DFT results

At the PBEsol level, LaPtAs (I41md, #109) shows a C33 of 215.8 GPa, a C44 of 35.53 GPa, a VRH Poisson's ratio of 0.344, a longitudinal sound velocity v_l (polycrystalline) of 4.108 km s⁻¹, a v_t (polycrystal) of 2.003 km s⁻¹ and a Debye temperature (elastic) of 238.8 K.
Measurements on undoped CaMoO4 (I41/a) find a band gap of 4.76 eV (single crystal, optical absorption edge). According to r2SCAN, a Ni-for-Mo substitution in powellite (calcium molybdate) (1 in 4) has a theoretical largest energy gap near the Fermi level of 1.500 eV and a theoretical HOMO-LUMO energy gap ΔE_HL of 0.585 eV.
According to HSE06, SrCuBiSe3 (P21/m, #11) has an a of 8.749 Å, a lattice parameter b of 4.136 Å, a unit-cell parameter c of 9.030 Å, a ρ of 6.217 g/cm3, an average distance from each atom to its closest neighbor of 2.760 Å and a conventional-cell β of 102.6 deg.
At the HSE12s level, a Nb-for-Fe substitution in CuAl2-type iron distannide (25% Nb) (remark: not the ground state) shows a D(E) averaged from about 0.4 eV below to about 0.4 eV above E_F of 0.427 states/eV per atom, a spin polarisation of the electronic states near the Fermi level of 2.94 %, a total spin moment m_s of the cell of 8.156 μ_B and a largest single-site spin moment (m_max) of 3.433 μ_B.
According to vdW-DF-cx, Sn substituting for Ga (site 2 of 4) in Sr3Ga8 (C2/m) (1 in 24) (remark: doubtful: it includes the strain energy of another functional's geometry) has a substitutional energy of -0.1 eV.
According to r2SCAN, Ru2Nb2C3 (P-1) has a mean atomic volume of 12 A^3/atom.
According to r2SCAN, a (11-20)-oriented CaAuAs surface (P63mc, #186) (8.8 Å film) has an ionisation energy of 4.4 eV.
At the HISS level, Pt2Al3 (P-3m1, #164) shows a D(E) averaged from about 0.4 eV below to about 0.4 eV above E_F of 0.161 states/eV per atom.
At the PBEsol level, a (110)-oriented ordered Mg0.75Zn0.25Au surface (P4/mmm, #123) (11.5 Å film) shows an E_surf of 1.0 J/m².
At the mTASK level, BeCdSe2 (Pmn21, #31) shows a theoretical band gap of 3.1 eV.
At the HSE06 level, a neutral S vacancy (site 5 of 8) in CaSb2S4 (P1) (28-atom cell) shows a theoretical largest energy gap near the Fermi level of 1.849 eV and a theoretical HOMO-LUMO energy gap ΔE_HL of 1.849 eV.
According to r2SCAN, Pt7Sb (Fm-3m, #225) has an a of 7.990 Å.
At the HSE06 level, Cu substituting for Zn (site 2 of 2) in Zn3Ta2O8 (C2/c) (1 in 6) shows a theoretical HOMO-LUMO energy gap ΔE_HL of 3.396 eV, a total spin moment m_s of the cell of 1 μ_B and a largest single-site spin moment (m_max) of 0.786 μ_B.
According to r2SCAN, Ni substituting for Co in Ta2CrCo3 (R-3m) (1 in 12) has a D(E) averaged from about 0.4 eV below to about 0.4 eV above E_F of 1.186 states/eV per atom.
At the PBEsol level, Sc6ON4 (C2/m, #12) shows a longitudinal sound velocity v_l (polycrystalline) of 9.062 km s⁻¹, a v_t (polycrystal) of 5.563 km s⁻¹ and a Debye temperature (elastic) of 794.5 K.
At the LDA level, Co5Ga4Al (P4/mmm) shows a D(E) averaged from about 0.2 eV below to about 0.2 eV above E_F of 0.645 states/eV per atom.
At the r2SCAN level, an Al-for-Cu substitution in RaCuB2O5 (C2, #5) (20% Al) shows an a of 6.419 Å, a lattice parameter b of 9.160 Å, a unit-cell parameter c of 4.282 Å, a mean distance between the dopant and its 4 nearest neighbours of 1.751 Å and a change in average atomic volume of -0.626 %.
According to HLE16, the (010) surface of Ba2HgAsSb (P21/m) (9.4 Å film) has an ionisation energy of 4.4 eV.
According to HISS, ordered V3Sn0.5Ge0.5 (Pm-3, #200) has a D(E) averaged from about 0.4 eV below to about 0.4 eV above E_F of 0.752 states/eV per atom.
According to HSE06, a (10-10)-oriented Y2ZrRh3 surface (P-3m1, #164) (8.2 Å film) (remark: doubtful: it includes the strain energy of another functional's geometry) has an E_surf of 1.3 J/m².
According to r2SCAN, a neutral vanadium vacancy in VNi6Si (P4/mmm, #123) (32-atom cell, from the pure elements) has a defect formation enthalpy ΔH_f of 1.8 eV.
According to PBEsol, a (100)-oriented RhSn4 surface (P4/nbm, #125) (12.6 Å film) has a work function Φ of 4.2 eV.
According to PBEsol, a neutral Ir vacancy in Y2IrPdC (P4/mmm) (40-atom cell, from the pure elements) has a defect formation enthalpy ΔH_f of 3.6 eV.
Experiment gives NdCo2P2 (I4/mmm) an ordered moment of 2.78 μB (for Nd, 2 K, neutron powder diffraction). At the r2SCAN level, NdCo2P2 (I4/mmm) shows a D(E) averaged from about 0.2 eV below to about 0.2 eV above E_F of 0.402 states/eV per atom, a spin polarisation of the electronic states near the Fermi level of 12.88 % and a largest single-site spin moment (m_max) of 2.744 μ_B.